DFT (LDA) gives a (100) slab of NiAgZn4 (about 13 Å thick ({001} on the underlying tetragonal axes)) a D(E) averaged from about 0.2 eV below to about 0.2 eV above EF of 0.310 states/eV per atom.
HISS predicts that NbSn2S4Se2 (C2/m, no. 12) has a D(E) averaged from about 0.2 eV below to about 0.2 eV above EF of 0.154 states/eV per atom.
DFT-r2SCAN gives the Fe5AlSi4(101) surface (P4/mmm, no. 123) (5.4 Å film) a D(E) averaged from about 0.2 eV below to about 0.2 eV above EF of 0.389 states/eV per atom, a spin polarization P close to the Fermi level of -28.98 % and a largest local magnetic moment (spin contribution) of 2.774 μ_B.
BEEF-vdW gives the (010) surface of MgZn6Ga2 (Immm) (14.9 Å film) a D(E) averaged from about 0.2 eV below to about 0.2 eV above EF of 0.298 states/eV per atom.
BLYP+SOC predicts that Rh4NiZn (C2/m, no. 12) has a D(E) averaged from about 0.2 eV below to about 0.2 eV above EF of 1.464 states/eV per atom.
DFT (LDA) gives the LaNiCuSi2(100) surface (P4/nmm, no. 129) (4.1 Å film) a D(E) averaged from about 0.2 eV below to about 0.2 eV above EF of 0.448 states/eV per atom.
DFT-HSE06 gives the TaW4Mo5(101) surface (P4/mmm, no. 123) (6.2 Å film) (remark: doubtful) a D(E) averaged from about 0.2 eV below to about 0.2 eV above EF of 0.566 states/eV per atom.
DFT-PBEsol gives Hf3SSe2Te3 (R3, no. 146) a D(E) averaged from about 0.2 eV below to about 0.2 eV above EF of 0.189 states/eV per atom.
DFT-r2SCAN gives the Zr2BN(100) surface (Cmcm, no. 63) (8.3 Å film) a D(E) averaged from about 0.2 eV below to about 0.2 eV above EF of 0.445 states/eV per atom.
r2SCAN+SOC predicts that the Pd8SbSe2(110) surface (C2/m, no. 12) (7.7 Å film) has a D(E) averaged from about 0.2 eV below to about 0.2 eV above EF of 0.530 states/eV per atom.
MS1 predicts that TiNiAl2 (P4/mmm) has a D(E) averaged from about 0.2 eV below to about 0.2 eV above EF of 0.452 states/eV per atom and an average vF of 4.211 10⁵ m/s.
DFT-HSE06 predicts that the BaCoAuP(100) surface (P4/nmm, no. 129) (3.8 Å film) has a D(E) averaged from about 0.2 eV below to about 0.2 eV above EF of 0.130 states/eV per atom.
OFR2 gives the SrCa2Ga(110) surface (P4/mmm, no. 123) (7.9 Å film) a D(E) averaged from about 0.2 eV below to about 0.2 eV above EF of 0.964 states/eV per atom.
DFT-HSE06 gives AuInSb (F-43m) a D(E) averaged from about 0.2 eV below to about 0.2 eV above EF of 0.487 states/eV per atom and an average vF of 8.955 10⁵ m/s.
HISS gives the HfTiTaPd(110) surface (P4mm, no. 99) (11.4 Å film) a D(E) averaged from about 0.2 eV below to about 0.2 eV above EF of 0.688 states/eV per atom.
LDA (VWN) predicts that ErGa (Cmcm, no. 63) has a D(E) averaged from about 0.2 eV below to about 0.2 eV above EF of 8.765 states/eV per atom, an average vF of 0.297 10⁵ m/s, a spin polarization P close to the Fermi level of -91.77 % and a largest local magnetic moment (spin contribution) of 2.465 μ_B. Experimentally, it has an ordered moment of 8.7 μB (for Er, 3 K, high-resolution neutron powder diffraction).